{"formula": "zinc-blende InP", "sg": "F-43m", "case": "-4.5% biaxial strain in the (001) plane", "xc": "DFT (LDA)", "lowest q = 0 optical phonon frequency ν_opt (minus sign if imaginary) [cm⁻¹]": 316.3}
{"formula": "TlInBi2", "sg": "P4/mmm", "xc": "DFT (PBEsol)", "DOS near EF (about ±0.2 eV) [states/eV per atom]": 0.494, "C11 [GPa]": 57.93, "C12 [GPa]": 43.05, "C13 [GPa]": 46.77, "C33 [GPa]": 33.94, "C44 [GPa]": 13.63}
{"formula": "MgB2Si2", "sg": "Pnnm", "xc": "DFT (PBEsol)", "atomic volume [Å³ per atom]": 13.6}
{"formula": "NbBi", "sg": "I41md", "case": "+1.6% biaxial strain parallel to (001), zero out-of-plane strain", "xc": "DFT (PBE)", "remark": "without LO-TO splitting", "highest phonon wavenumber at q = 0 (without LO–TO splitting) [cm⁻¹]": 187}
{"formula": "In3GaSe3S", "sg": "P3m1", "xc": "DFT (LDA)", "calculated band gap [eV]": 0.20}
{"formula": "Pb4SnS2Te3", "sg": "C2/m", "case": "-0.5% isotropic strain within the (001) plane", "xc": "hybrid DFT (HSE06)", "calculated smallest valence-to-conduction band gap at the same k-point [eV]": 0.361}
{"formula": "Na6Te5O", "sg": "P31m", "xc": "MACE-MPA-0 (machine-learned potential)", "K0 [GPa]": 20}
{"formula": "β-quartz SiO2", "case": "-1.2% isotropic strain within the (0001) plane", "experimental value": "unstrained SiO2 (P6222): volume = 13.23 Å³/atom (diffraction)", "xc": "Tersoff (force field)", "atomic volume [Å³ per atom]": 14.2}